Simulation summary

revTPSS gives L12 Rh<sub>3</sub>Hf a unit-cell parameter a of 3.895 Å. In the lab, it shows a = 3.916 Å (Cu3Au type).

PBE gives cubic WNa<sub>2</sub>O<sub>4</sub> an enthalpy of formation of -2.17 eV atom⁻¹. Measurements on it find a formation enthalpy of -1547 kJ/mol (cubic, 298 K).

RPBE predicts that CsCl-type AuCs has a unit-cell parameter a of 4.618 Å. In experiments on AuCs (Pm-3m), a = 4.258 Å (293 K, diffraction).

MS2, Reuss's bound, as under hydrostatic pressure predicts that NbSe<sub>3</sub> [P2<sub>1</sub>/m] has a compression modulus of 18 GPa.

LDA gives epsilon-FeSi (remark: without LO-TO splitting) a highest-frequency Γ mode without LO–TO splitting of 485 cm^-1. In experiments on it, the highest zone-centre phonon is 454 cm⁻¹ (cubic B20, single crystal, 4 K, far-infrared reflectivity).

PBE predicts that t-Na<sub>3</sub>PS<sub>4</sub> has a highest phonon frequency as q → 0 including the nonanalytic term of 541 cm^-1.

RPBE predicts that spinel Fe<sub>2</sub>GeO<sub>4</sub> has a unit-cell parameter a of 8.538 Å. When it is measured, a = 8.411 Å (spinel, normal spinel).

r²SCAN predicts that h-MnLuO<sub>3</sub> [P6<sub>3</sub>cm] has an enthalpy of formation of -3.02 eV atom⁻¹.

revPBE+D3 predicts that khatyrkite (Al<sub>2</sub>Cu) has a compression modulus of 118 GPa. When it is measured, the bulk modulus is 113.4 GPa (4.2 K, ultrasonic pulse-echo).

MS2 predicts that double perovskite BiNaCs<sub>2</sub>Cl<sub>6</sub> has an enthalpy of formation of -1.74 eV atom⁻¹.

r2SCAN0 gives InNaSe<sub>2</sub> [R-3m] (r2SCAN-optimized structure) a calculated VBM–CBM gap of 2.78 eV.

vdW-DF3-opt2 gives BaKB<sub>5</sub>O<sub>9</sub> [P2<sub>1</sub>/c] a mean atomic volume of 12.2 Å3/atom. When it is measured, the volume is 12.29 Å³/atom (296 K, diffraction).

PBEsol predicts that Mn<sub>2</sub>BaAs<sub>2</sub> [I4/mmm] has a mean atomic volume of 20.9 Å3/atom.

r2SCAN0 gives L12 PdAu3 [Pm-3m] a unit-cell parameter a of 4.060 Å.

LAK predicts that Tl2Hg3Te4 [C2/c] has a unit-cell parameter a of 13.658 Å, a b lattice parameter of 7.509 Å, a c of 15.221 Å and an angle between the a and c axes of 117.09 degrees.

AM05 predicts that antifluorite Li<sub>2</sub>Te [Fm-3m] has a mean atomic volume of 22.8 Å3/atom. Experiment gives it a volume of 22.93 Å³/atom (diffraction).

CAM-B3LYP predicts that antifluorite Na<sub>2</sub>Se (using the r2SCAN-rVV10 relaxed structure) has a calculated VBM–CBM gap of 5.68 eV.

LDA predicts that MnSO4 [Cmcm] (remark: in its own antiferromagnetic order) has a total magnetic moment per atom of 0.00 Bohr magnetons per atom.

r2SCAN+rVV10 gives MnGeAs2 [I-42d] an enthalpy of formation of -0.17 eV atom⁻¹.

r²SCAN predicts that CdK<sub>3</sub>B<sub>5</sub>O<sub>10</sub> [P2<sub>1</sub>/c] has a mean atomic volume of 13.7 Å3/atom. Experimentally, it has a volume of 13.75 Å³/atom (296 K, diffraction).

rVV10 gives ThSi2-type BaGe<sub>2</sub> an enthalpy of formation of -0.54 eV atom⁻¹.

DD-RSH-CAM with spin-orbit coupling predicts that Rh2O3 [R-3c] (on the r2SCAN structure) has a calculated VBM–CBM gap of 2.59 eV. Experiment gives it a band gap of 1.4 eV (I).

BLYP gives rock-salt SmTe [Fm-3m] (4f electrons in the valence) a spin magnetic moment μ<sub>S</sub> on the samarium atom of 5.83 μ_B.

revPBE+D3 gives cubic Na<sub>2</sub>S a compression modulus of 32 GPa. In the lab, it shows a bulk modulus of 49.4 GPa (antifluorite, isothermal, literature value used as model input).